- AgNi$_{2}$S$_{4}$ [#10], -2.4% biaxial strain in the (001) plane: DFT (r2SCAN) longest distance from Ag to its first shell of neighbours 2.551 Å, strain normal to the (001) plane 2.661 %
- CsCl-type plutonium monotelluride: hybrid DFT (HSE06) volume 28.8 Å³/atom; vs experiment: PuTe (Fm-3m): volume = 29.55 Å³/atom (diffraction)
- GaLa$_{2}$Te [#166]: WC density of states within about 0.2 eV of the Fermi level 0.720 states/eV per atom, mean Fermi velocity 3.174 10⁵ m/s
- discandium carbide [#164], at 16 GPa: DFT-PBEsol reflectance at 589 nm 37.96 %, refractive index at 589 nm 2.576, refractive index at 193 nm 1.749, extinction coefficient at 193 nm 1.451